* ordered Ga0.125Al0.875As0.5Sb0.5 (Cm), biaxial ε∥ = +1.5%, (100) plane: GGA-PBEsol lattice parameter along the a axis 28.23 Å, unit-cell parameter b 4.242 Å, cell parameter along the c axis 7.331 Å, density 4.093 g/cm3, mean nearest-neighbor separation 2.536 Å, shortest As–neighbor distance in the first coordination shell 2.480 Å
* wurtzite AlN (P63mc), -2.4% uniaxial strain along [11-20], other dimensions held: PBE+D3(BJ) electron effective mass m* 0.37 m0
* InNiZr2Li (Cmmm): LAK near-Fermi-level density of states (DOS, window half-width ≈ 0.2 eV) 0.722 states/eV per atom
* V3RuO8 (Cmmm): GGA-PBE (remark: doubtful) mean atomic volume 10.1 Å3/atom
* SrBaZr2O6 (P4/mmm): GW (G0W0@PBE) theoretical electronic band gap 4.62 eV
* cubic SrSnO3 (Pm-3m), at 5 GPa: GGA-PBEsol mean atomic volume 13.0 Å3/atom; vs measured: SrSnO3 (Pnma) at ambient pressure: volume 13.07 Å³/atom (diffraction)
* SnGeS4, sheet, +2% uniaxial strain in its plane, at right angles to a shortest lattice vector: DFT-LDA electron affinity 5.99 eV
* PbSi3C4 (P3m1): GGA-PBE mean atomic volume 12.4 Å3/atom
* Zn2InAl3O8 (R-3m), at 12 GPa: HSE theoretical electronic band gap 4.90 eV
* Sr2Si (Pnma): PBE0@PBE theoretical minimum direct energy gap 1.402 eV
* Sn2AuCu2Ag3 (R3m): MACE-MPA-0 (machine-learned potential) (remark: without LO-TO splitting) highest Γ-point phonon frequency 146 cm⁻¹
* TaNi3Cu3Ga (Pmmm), at 12 GPa: GGA-PBE near-Fermi-level density of states (DOS, window half-width ≈ 0.2 eV) 0.905 states/eV per atom
* 8H-SiC: GGA-PBEsol electron effective mass m* 0.38 m0; vs measured: SiC (alpha, wurtzite, P63mc): electron mass 0.6 m_e (300 K)
* ordered ZnSe0.5Te0.5 (P3m1), +4.5% shear deformation between [1-100] and [0001]: MACE-MPA-0 (machine-learned potential) (remark: without LO-TO splitting) highest Γ-point phonon frequency 190 cm⁻¹
* Ni3IrFe2B6 (Amm2): DFT-LDA magnetization M 0.17 μB per atom
* TlNaSb2Se4 (C2/m): r²SCAN theoretical electronic band gap 0.45 eV
* Pb2ZrTiO6 (P4/mmm): AM05 theoretical minimum direct energy gap 1.683 eV
* SrGeO3 (R32), at 10 GPa: DFT-LDA electron effective mass m* 0.36 m0
* Ba2H6CoO6 (P2_1/c), biaxial ε∥ = +3.6%, (010) plane: GGA-PBE mean atomic volume 11.4 Å3/atom; vs measured: unstrained Ba2H6CoO6 (P21/c): volume 10.73 Å³/atom (298 K, diffraction)
* ScInBN3 (P3m1): DFT-LDA hole eff. mass (directional harmonic avg.) 0.637 m0
* α-Si3N4, biaxial ε∥ = -2%, (0001) plane: GGA-PBEsol (remark: doubtful) strain energy Es 13.28 meV/atom
* LiLa4CuO8 (Cmmm): vdW-DF-cx theoretical minimum direct energy gap 0.724 eV
* LiZnAlF6 (P312): GGA-PBEsol theoretical minimum direct energy gap 6.130 eV
* W2CuAl5 (P4/mmm), +0.8% uniaxial strain along [100]: r²SCAN cell parameter along the c axis 8.173 Å, density 8.106 g/cm3, mean nearest-neighbor separation 2.664 Å, shortest Cu–neighbor distance in the first coordination shell 2.664 Å, d_max from Cu to its first coordination shell 2.722 Å, mean strain normal to the load axis -0.254 %
* BiRbK2Cl6 (Fm-3m): GGA-PBEsol electron effective mass m* 0.66 m0
* BaMnO3 (P63mc): SCAN maximum local spin moment 2.678 μB; vs measured: BaMnO3 (P63/mmc): ordered moment 1.31 μB (for Mn, 1.7 K, neutron powder diffraction)
* HfTiCrN3 (P3m1): LAK magnetization M 0.35 μB per atom
* ordered InP0.5As0.25Sb0.25 (P-4m2), +1.5% equibiaxial strain in (001), other strain components zero: GGA-PBEsol minimum optical phonon frequency ω_min at the Γ point (imaginary modes negative) 38.44 cm⁻¹
* α′-FeCo, under 3 GPa: SevenNet-0 (machine-learned potential) mean atomic volume 10.2 Å3/atom; vs measured: FeCo (Pm-3m) at ambient pressure: volume 11.66 Å³/atom (diffraction)
* TiNbHfN3 (P3m1): PET-OMat-S (machine-learned potential) minimum optical phonon frequency ω_min at the Γ point (imaginary modes negative) 112.4 cm⁻¹
* Cu3InO2 (Pmma), under 8 GPa: GGA-PBE near-Fermi-level density of states (DOS, window half-width ≈ 0.4 eV) 0.165 states/eV per atom
* gamma-GaSe (R3m): MACE-MPA-0+D3(BJ) (machine-learned potential) (remark: without LO-TO splitting) highest Γ-point phonon frequency 292 cm⁻¹; vs measured: highest zone-centre phonon 307.4 cm⁻¹ (γ, single crystal, 298 K, A1 mode, Raman scattering)